Simulation summary

Formula; Space group; Case; Functional; Remark; Result; experiment
Ag2CdGeS3Te; Pc; -; optB88-vdW; doubtful: it includes the strain energy of another functional's geometry; ΔE vs. Cm order 3.598 meV atom⁻¹; -
Hf3WSi2C6; P3m1; -; BEEF-vdW; -; average volume per atom 13.7 Å^3/atom; -
ordered IrRh2Al1.5Ga1.5; Pmmm; +2.4% [100] uniaxial strain, lateral dimensions fixed; HSE06 hybrid DFT; doubtful: the average over energy may be far from the value at the Fermi level itself, and can even change the other way; mean density of states in a window of roughly ±0.4 eV centred on EF 0.245 states/eV per atom; -
ordered AlP0.2As0.8; R-3m; uniaxial strain ∥ [0001]: +2.4%; r2SCAN meta-GGA; -; average volume per atom 17.9 Å^3/atom; -
BeCu2GeO4; I-4; -; SevenNet-0 (machine-learned potential); -; average volume per atom 10.6 Å^3/atom; -
LiAlPb2O6; P-31m; -; LAK; doubtful: it includes the strain energy of another functional's geometry; ΔHf -1.59 eV atom⁻¹; -
CaSiOSe2; P212121; -; GGA-PBEsol; without LO-TO splitting; highest phonon wavenumber at q = 0 (without LO–TO splitting) 916 1/cm; -
Lu2BiO2; I4/mmm; at 16 GPa; HSE06 hybrid DFT; -; mean density of states in a window of roughly ±0.2 eV centred on EF 0.083 states/eV per atom; -
ordered Cd0.2Hg0.8S0.4Se0.6; Imm2; -; HSE06 hybrid DFT; -; average volume per atom 27.9 Å^3/atom; -
B2 UAs; -; -; r2SCAN meta-GGA; -; average volume per atom 22.1 Å^3/atom; UAs (Fm-3m): volume 23.96 Å³/atom (diffraction)
V3B2; P4/mbm; -; SCAN; -; "reflectance at 589 nm 53.78 %; refractive index at 589 nm 3.606; 589 nm extinction coefficient 3.161; refractive index at 193 nm 1.919; 193 nm extinction coefficient 2.531"; -
ordered CdS0.5Se0.25Te0.25; P3m1; -; r2SCAN meta-GGA; -; lowest optical phonon frequency at Γ (imaginary shown as negative) 25.11 1/cm; -